First-principles data

| crystal | space group | theory | result | measured |
|---|---|---|---|---|
| Sr2GdBiO6 | P2_1/c | r2SCAN | O2 release energy 2.85 eV per molecule; relative mass loss Δm/m0 for the first O2 release step 2.5 % | - |
| Sc2MgSi2 | P4/mbm | PBE | enthalpy of formation -0.67 eV/atom | - |
| TcF6 (technetium(VI) fluoride) | R-3m | r2SCAN+rVV10 | net spin moment 0.00 μB per atom | - |
| MgRhIn | Pmmm | r2SCAN | net spin moment 0.00 μB per atom | - |
| Li8PtO6 | R-3 | r2SCAN+rVV10 | theoretical band gap 2.68 eV | - |
| As (arsenic) | P2/m | r2SCAN | volume per atom 26.4 Å^3/atom | As (R-3m): volume = 21.52 Å³/atom (299 K, diffraction) |
| KNiAsO4 | R-3 | PBE | theoretical lowest direct bandgap 1.55 eV | - |
| Os2Zn2In | I4/mmm | r2SCAN | volume per atom 14.9 Å^3/atom | - |
| BaNi2F7 | R-3m | r2SCAN+U | theoretical lowest direct bandgap 0.54 eV | - |
| angelellite (Fe4O3(AsO4)2) | - | r2SCAN+U | theoretical lowest direct bandgap 2.24 eV | - |
| scheelite-type calcium chromate(VI) | - | r2SCAN | volume per atom 12.3 Å^3/atom | CaCrO4 (I41/amd): volume = 13.89 Å³/atom (diffraction) |
| Ca2C3 | P21/c | HSE06 | theoretical band gap 1.91 eV | - |